Computed values

| formula | symmetry | case | method | remark | result | measured |
|---|---|---|---|---|---|---|
| Cs3As | P63cm | neutral Cs vacancy (next to 4 As and 8 Cs), 24-atom cell | DFT-r2SCAN | - | theoretical largest gap near E_F 0.380 eV; theoretical energy gap between occupied and unoccupied states 0.000 eV | - |
| YSc3In2N6 | C2 | Si substituting for N (site 1 of 3), 1 in 18 | DFT-HSE06 | - | theoretical largest gap near E_F 1.094 eV; theoretical energy gap between occupied and unoccupied states 0.000 eV | - |
| weberite Na2NiCrF7 | - | neutral vacant F site (Va_F) (next to 1 Cr), 44-atom host supercell | DD-RSH-CAM | not the ground state | theoretical largest gap near E_F 6.630 eV; theoretical energy gap between occupied and unoccupied states 6.630 eV; total magnetic moment per cell 21 μ_B; largest atomic spin magnetic moment 3.313 μ_B | - |
| ScGeSb3Te7 | P3m1, no. 156 | neutral vacant Te site (Va_Te) (site 4 of 7), 36-atom host supercell | DFT (LDA) | - | theoretical largest gap near E_F 0.481 eV; theoretical energy gap between occupied and unoccupied states 0.481 eV | - |
| Ga2Se2Te | I41md, no. 109 | Ga-site Cd (Cd_Ga), substituted fraction x = 1/12 | DFT-r2SCAN | - | theoretical largest gap near E_F 1.992 eV; theoretical energy gap between occupied and unoccupied states 0.000 eV | - |
| SiO2 | P212121, no. 19 | - | TPSS | - | theoretical largest gap near E_F 6.102 eV; theoretical energy gap between occupied and unoccupied states 6.102 eV | SiO2 (phase not stated): band gap 9.0 eV (indirect) |
| AlB2As3 | P3m1, no. 156 | - | DFT-HSE06 | - | theoretical largest gap near E_F 1.011 eV; theoretical energy gap between occupied and unoccupied states 1.011 eV | - |
| Ba2NH | R3m, no. 160 | - | BLYP | - | theoretical largest gap near E_F 1.587 eV; theoretical energy gap between occupied and unoccupied states 1.587 eV | - |
| ScO2 | C2/m, no. 12 | Sc-site Lu (Lu_Sc), substituted fraction x = 1/8 | DFT-HSE06 | - | theoretical largest gap near E_F 5.323 eV; theoretical energy gap between occupied and unoccupied states 5.323 eV | - |
| Hf3Sn2S5Se5 | P3m1, no. 156 | Sn-site In (In_Sn) (site 2 of 2), substituted fraction x = 1/6 | DFT-HSE06 | doubtful: the run may have ended in a false, metastable or unconverged electronic or spin state | theoretical largest gap near E_F 0.886 eV; total magnetic moment per cell 0.000 μ_B; largest atomic spin magnetic moment 0.000 μ_B | - |
| CaAl2O4 | P21/m, no. 11 | Al-site Pt (Pt_Al) (site 2 of 2), with 12.5% platinum | DFT-HSE06 | doubtful | theoretical largest gap near E_F 2.581 eV | - |
| Be2CdSe3 | Fdd2 | Cl substituting for Se (next to 3 Be and 1 Cd), 1 in 12 | DFT (LDA) | - | theoretical largest gap near E_F 1.466 eV; theoretical energy gap between occupied and unoccupied states 0.000 eV | - |
| Hg2Zn5Se2Te5 | P1, no. 1 | - | DFT-PBEsol | - | theoretical largest gap near E_F 0.263 eV; theoretical energy gap between occupied and unoccupied states 0.263 eV | - |
| fergusonite YNbO4 | C2/c | Zn substituting for Nb, 1 in 4 | DFT-PBEsol | - | theoretical largest gap near E_F 3.220 eV; theoretical energy gap between occupied and unoccupied states 0.000 eV | undoped YNbO4 (monoclinic fergusonite, C2/c): band gap 4.55 eV (powder, UV-vis diffuse reflectance) |
| Cs2SnHgBr6 | Fm-3m, no. 225 | - | r²SCAN+D3(BJ) | - | theoretical largest gap near E_F 0.234 eV; theoretical energy gap between occupied and unoccupied states 0.234 eV | - |
| ordered Si0.5Ge0.5 | C2, no. 5 | Ge-site As (As_Ge) (site 2 of 3), substituted fraction x = 1/15 | LAK | - | theoretical largest gap near E_F 0.965 eV; theoretical energy gap between occupied and unoccupied states 0.000 eV | Si0.5Ge0.5 (alloy, amorphous): optical gap 1.45 eV (film, hydrogenated a-Si,Ge:H, about 50 at.% Ge, glow discharge, Tauc plot) |